{"compound": "CdZn5O6", "space_group": "P3m1", "system": "Mg substituting for Zn (site 3 of 5), 20% Mg", "method": "LDA", "lattice constant a [Å]": 3.232, "lattice parameter c [Å]": 15.87, "mean distance between the dopant and its 4 nearest neighbours [Å]": 1.953, "relative change in mean atomic volume [%]": 0.247}
{"compound": "HfZr2N3", "space_group": "I4/mmm", "method": "PBE", "lattice constant a [Å]": 3.235, "lattice parameter c [Å]": 13.74, "D_calc [g/cm3]": 9.308, "average nearest-neighbor distance [Å]": 2.260, "shortest interatomic distance [Å]": 2.232}
{"compound": "ZrN", "space_group": "I4/mmm", "system": "Hf substituting for Zr, under -0.75% of biaxial strain in the (001) plane, 1 in 16", "method": "PBE", "lattice constant a [Å]": 3.224, "lattice parameter c [Å]": 4.607, "mean distance between the dopant and its 6 nearest neighbours [Å]": 2.252, "relative change in mean atomic volume [%]": -0.111}
{"compound": "Y3Sc4InN8", "space_group": "Pm", "method": "PBE", "lattice constant a [Å]": 5.778, "unit-cell parameter b [Å]": 3.321, "lattice parameter c [Å]": 10.95}
{"compound": "otavite (CdCO3)", "space_group": "R-3c", "experiment": "a = 4.92, c = 16.296 Å (X-ray powder diffraction), density = 4.96 g/cm³ (otavite, synthetic)", "method": "PBE", "lattice constant a [Å]": 5.013, "lattice parameter c [Å]": 16.63, "D_calc [g/cm3]": 4.746, "average nearest-neighbor distance [Å]": 1.507, "mean bond length at the Cd site for 6-fold coordination [Å]": 2.339}
{"compound": "GeSi11", "space_group": "Cm", "system": "gallium dopant on a silicon site (site 3 of 11), substitution level 1/33", "method": "PBEsol", "lattice constant a [Å]": 14.34, "unit-cell parameter b [Å]": 3.837, "lattice parameter c [Å]": 9.204, "relative change in mean atomic volume [%]": 0.260}
{"compound": "CdZnTe2", "space_group": "R3m", "method": "PBE", "lattice constant a [Å]": 4.518, "lattice parameter c [Å]": 22.27}
{"compound": "Ge2N2O", "space_group": "Cm", "system": "chlorine dopant on an oxygen site, substitution level 1/6", "method": "PBEsol", "lattice constant a [Å]": 5.854, "unit-cell parameter b [Å]": 9.647, "lattice parameter c [Å]": 5.189, "mean distance between the dopant and its 2 nearest neighbours [Å]": 2.351, "relative change in mean atomic volume [%]": 4.902}
{"compound": "C4Hf3Ta", "space_group": "R-3m", "system": "chlorine dopant on a carbon site (next to 6 Hf), substitution level 1/16", "method": "PBE", "lattice constant a [Å]": 3.286, "lattice parameter c [Å]": 32.15, "mean distance between the dopant and its 6 nearest neighbours [Å]": 2.511, "relative change in mean atomic volume [%]": 2.405}
{"compound": "Al2PSb", "space_group": "P3m1", "method": "PBEsol", "lattice constant a [Å]": 4.095, "lattice parameter c [Å]": 6.772, "D_calc [g/cm3]": 3.490, "average nearest-neighbor distance [Å]": 2.452, "shortest interatomic distance [Å]": 2.379}
{"compound": "Rb2SbBr6", "space_group": "Fm-3m", "experiment": "a = 10.67 Å (K2PtCl6 type)", "method": "PBEsol", "lattice constant a [Å]": 10.62, "D_calc [g/cm3]": 4.280, "average nearest-neighbor distance [Å]": 2.919, "shortest interatomic distance [Å]": 2.680}
{"compound": "orthorhombic zinc monoantimonide", "space_group": "Pbca", "experiment": "a = 6.218, b = 7.741, c = 8.115 Å (diffraction, on the paper's own axes)", "method": "r²SCAN", "lattice constant a [Å]": 6.220, "unit-cell parameter b [Å]": 7.733, "lattice parameter c [Å]": 8.133}